Computed values

SrGeSe2 (P21/c) by r2SCAN+rVV10 => computed energy gap 1.7 eV
Th<sub>2</sub>Pd<sub>2</sub>S (No. 139) by r2SCAN+rVV10 => computed energy gap 0.0 eV
Tl<sub>2</sub>YSbS<sub>4</sub> (No. 166) by HSE06 hybrid DFT => computed energy gap 1.0 eV
Na<sub>2</sub>CuSbBr<sub>6</sub> (No. 146) by HSE06 hybrid DFT => computed energy gap 3.3 eV
YTh<sub>2</sub>O (No. 164), nonmagnetic calculation by r2SCAN meta-GGA => computed energy gap 0.0 eV
Sb2O2(SO4) (C2/c) by HSE06 hybrid DFT => computed energy gap 4.9 eV
cadmium telluride by HSE06 hybrid DFT => computed energy gap 1.5 eV [experiment: band gap = 1.45 eV (cubic)]
W<sub>3</sub>MoTe<sub>8</sub> (No. 187) by HSE06 hybrid DFT => computed energy gap 1.2 eV
RbNa<sub>2</sub>B<sub>3</sub>O<sub>6</sub> (No. 15) by HSE06 hybrid DFT => computed energy gap 5.7 eV
Sc2HgO4 (Fd-3m) by DD-r2SCANH with spin-orbit coupling => computed energy gap 3.5 eV
Ba2CaUO6 (Fm-3m) by HSE06 hybrid DFT => computed energy gap 4.2 eV
NaHSO<sub>4</sub>·H<sub>2</sub>O (No. 9) by r2SCAN meta-GGA => computed energy gap 6.2 eV
RbBiNb<sub>2</sub>O<sub>7</sub> (No. 26) by HSE06 hybrid DFT => computed energy gap 4.0 eV
Na<sub>4</sub>Cr<sub>2</sub>O<sub>8</sub>·3H<sub>2</sub>O (No. 43) by GW (G0W0 from r2SCAN) => computed energy gap 5.9 eV
BiCl<sub>2</sub>F (No. 11) by HSE06 hybrid DFT => computed energy gap 4.0 eV
Ra<sub>2</sub>AcTaO<sub>6</sub> (No. 12) by GW (G0W0 from r2SCAN) => computed energy gap 5.4 eV
Sc<sub>2</sub>TiIr<sub>5</sub>B<sub>2</sub> (No. 127) by r2SCAN meta-GGA => computed energy gap 0.0 eV
MgMn3S4 (Pm-3m) by r2SCAN meta-GGA => computed energy gap 2.0 eV
AgScMo<sub>2</sub>O<sub>8</sub> (No. 164) by DD-r2SCANH with spin-orbit coupling => computed energy gap 5.6 eV
Al<sub>5</sub>AsO<sub>9</sub> (No. 147) by HSE06 hybrid DFT => computed energy gap 5.6 eV
NaNbNF<sub>3</sub> (No. 36) by GW (G0W0 from r2SCAN) => computed energy gap 3.8 eV
Li<sub>4</sub>Cd<sub>3</sub>ZnP<sub>4</sub> (No. 31) by HSE06 hybrid DFT => computed energy gap 1.3 eV
CsSnIBr<sub>2</sub> (No. 127) by HSE06 hybrid DFT => computed energy gap 0.9 eV [experiment: CsSnIBr2 (alloy, Pm-3m): band gap = 1.65 eV (optical absorption onset)]
NaPrF<sub>4</sub> (No. 143) by HSE06 hybrid DFT (remark: 4f levels left out) => computed energy gap 9.7 eV
K<sub>2</sub>Ga<sub>2</sub>Al<sub>3</sub>F<sub>13</sub> (No. 12) by HSE06 hybrid DFT => computed energy gap 3.5 eV
Mg4ScPS4 (Cmmm) by HSE06 hybrid DFT => computed energy gap 1.0 eV
Sr<sub>4</sub>Ga<sub>5</sub>Al<sub>3</sub>O<sub>16</sub> (No. 1), start: r²SCAN by GW (G0W0 from r2SCAN) => computed energy gap 6.4 eV
TiRhP (Pnma) by r2SCAN meta-GGA => computed energy gap 0.0 eV
NaCu<sub>2</sub>S<sub>2</sub> (No. 139) by r2SCAN meta-GGA => computed energy gap 0.0 eV
GaSbO4 (P21212) by HSE06 hybrid DFT => computed energy gap 3.4 eV
thallium hexafluorogermanate (No. 164) by HSE06 hybrid DFT => computed energy gap 5.9 eV
CsZnPO4 (Pna21) by HSE06 hybrid DFT => computed energy gap 5.9 eV